At the RS-DDH level, $\mathrm{Pd_{Hf}}$ in scheelite-type hafnium germanate (1 in 8) (remark: doubtful) shows a calculated max. energy gap near E$_F$ of 3.052 eV. At the DFT-HSE06 level, the neutral O(i) defect in Cs2ZnS2 (Ibam) (30-atom cell) shows a calculated max. energy gap near E$_F$ of 3.570 eV and a calculated highest occupied to lowest unoccupied eigenvalue gap of 3.570 eV. According to DFT-HSE06, $\mathrm{Pb_{Sn}}$ in SnCdNa$_2$Br$_6$ (R3) (1 in 4) has a calculated max. energy gap near E$_F$ of 2.998 eV and a calculated highest occupied to lowest unoccupied eigenvalue gap of 2.998 eV. As measured, undoped CdGeP2 (I-42d) has a band gap of 1.8 eV (0 K). At the DFT-HSE06 level, $\mathrm{Bi_{P}}$ in cadmium germanium phosphide chalcopyrite (1 in 16) shows a calculated max. energy gap near E$_F$ of 1.374 eV and a calculated highest occupied to lowest unoccupied eigenvalue gap of 1.374 eV. At the DFT-HSE06 level, neutral $\mathrm{V_{Br}}$ in Rb$_2$Cs$_2$OBr$_2$ (I4/mmm) (35-atom cell) shows a calculated max. energy gap near E$_F$ of 1.089 eV, a calculated highest occupied to lowest unoccupied eigenvalue gap of 0.291 eV, a total spin magnetic moment of the cell of 1 μB and a maximum site-projected spin moment of 0.010 μB. According to DFT-HSE06, neutral $\mathrm{V_{F}}$ in ZrAgCsF$_6$ (P312) (54-atom cell) has a calculated max. energy gap near E$_F$ of 2.498 eV, a calculated highest occupied to lowest unoccupied eigenvalue gap of 1.796 eV, a total spin magnetic moment of the cell of 1 μB and a maximum site-projected spin moment of 0.142 μB. At the DFT (LDA) level, neutral $\mathrm{V_{K}}$ in potassium tetrafluorobromate (KBrF$_4$) (I4/mcm) (24-atom cell) shows a calculated max. energy gap near E$_F$ of 3.293 eV and a calculated highest occupied to lowest unoccupied eigenvalue gap of 0.000 eV. When undoped CuScO2 (phase not stated) is measured, the band gap is 3.5 eV. At the HSEsol level, substitutional vanadium on the copper site in hexagonal delafossite CuScO$_2$ (12.5% V) (remark: doubtful) shows a calculated max. energy gap near E$_F$ of 0.894 eV. At the DFT-HSE06 level, $\mathrm{P_{S}}$ (site 5 of 6) in Zn$_2$HgCd$_3$S$_6$ (P3m1) (1 in 18) shows a calculated max. energy gap near E$_F$ of 1.753 eV and a calculated highest occupied to lowest unoccupied eigenvalue gap of 0.000 eV. At the DFT-PBEsol level, a neutral Tl vacancy in TlTaF6 (R-3) (32-atom cell) shows a calculated max. energy gap near E$_F$ of 4.119 eV and a calculated highest occupied to lowest unoccupied eigenvalue gap of 0.000 eV. At the SCAN level, copper(I) nitrate (CuNO$_3$) (R$\bar{3}$c) shows a calculated max. energy gap near E$_F$ of 0.396 eV and a calculated highest occupied to lowest unoccupied eigenvalue gap of 0.396 eV. Experimentally, undoped Cu2MgSiS4 (Pmn21) has a band gap of 3.2 eV (powder, UV/Vis/NIR diffuse reflectance). At the r²SCAN+D3(BJ)-ATM level, $\mathrm{Sb_{S}}$ (site 2 of 3) in wurtzite-stannite Cu$_2$MgSiS$_4$ (1 in 16) shows a calculated max. energy gap near E$_F$ of 1.371 eV and a calculated highest occupied to lowest unoccupied eigenvalue gap of 0.162 eV. At the DFT-r2SCAN level, $\mathrm{Ga_{Cd}}$ in Zn$_7$CdO$_8$ (P3m1) (1 in 4) (remark: doubtful) shows a calculated max. energy gap near E$_F$ of 0.693 eV. Measurements on GaP (F-43m) find a band gap of 2.24 eV (p-type). At the DFT-PBEsol level, Bi substituting for P in zinc-blende GaP (F-43m) (3.7% Bi) shows a calculated max. energy gap near E$_F$ of 1.243 eV and a calculated highest occupied to lowest unoccupied eigenvalue gap of 1.243 eV. At the r²SCAN+D3(BJ) level, Ca2Bi2O7 (Imma) shows a calculated max. energy gap near E$_F$ of 1.047 eV and a calculated highest occupied to lowest unoccupied eigenvalue gap of 1.047 eV. In the lab, undoped SiO2 (amorphous, fused silica) shows a band gap of 9.0 eV (298 K). At the DFT-HSE06 level, $\mathrm{Pd_{Si}}$ in silica (SiO$_2$) (P6$_3$22) (1 in 12) shows a calculated max. energy gap near E$_F$ of 4.062 eV, a calculated highest occupied to lowest unoccupied eigenvalue gap of 1.334 eV, a total spin magnetic moment of the cell of 2 μB and a maximum site-projected spin moment of 1.071 μB. At the DFT (LDA) level, $\mathrm{Ge_{Ga}}$ in GaInLi$_2$S$_4$ (I$\bar{4}$) (1 in 4) shows a calculated max. energy gap near E$_F$ of 1.680 eV and a calculated highest occupied to lowest unoccupied eigenvalue gap of 0.000 eV. When BaTiO3 (P4mm) is measured, the band gap is 3.1 eV (undoped, approximate). At the DD-r²SCANH level, rhombohedral BTO shows a calculated max. energy gap near E$_F$ of 4.046 eV and a calculated highest occupied to lowest unoccupied eigenvalue gap of 4.046 eV. At the DFT-r2SCAN level, Sr$_4$Ba$_8$O$_{11}$N (C2) (remark: doubtful) shows a calculated max. energy gap near E$_F$ of 1.339 eV. In experiments on undoped CdSiP2 (chalcopyrite, I-42d), the band gap is 2.2 eV (0 K). At the DFT-r2SCAN level, $\mathrm{Mn_{Si}}$ in cadmium silicon phosphide chalcopyrite (1 in 10) shows a calculated max. energy gap near E$_F$ of 0.897 eV and a calculated highest occupied to lowest unoccupied eigenvalue gap of 0.000 eV. When ZnS (P63mc) is measured, the band gap is 3.91 eV (2H, 2 K, gap at Gamma). At the DFT-HSE06 level, wurtzite zinc sulphide shows a calculated max. energy gap near E$_F$ of 3.443 eV and a calculated highest occupied to lowest unoccupied eigenvalue gap of 3.443 eV. At the DD-RSH-CAM level, neutral $\mathrm{V_{Cl}}$ in vacancy-ordered double perovskite potassium hexachlorotitanate (36-atom cell) (remark: doubtful) shows a calculated max. energy gap near E$_F$ of 3.455 eV and a calculated highest occupied to lowest unoccupied eigenvalue gap of 3.455 eV. According to CAM-B3LYP, SnPbSe$_2$ (P$\bar{1}$) has a calculated max. energy gap near E$_F$ of 1.737 eV and a calculated highest occupied to lowest unoccupied eigenvalue gap of 1.737 eV. At the BEEF-vdW level, Ga$_9$TeSe$_5$S$_3$ (P3) (far pair) shows a calculated max. energy gap near E$_F$ of 0.902 eV and a calculated highest occupied to lowest unoccupied eigenvalue gap of 0.902 eV.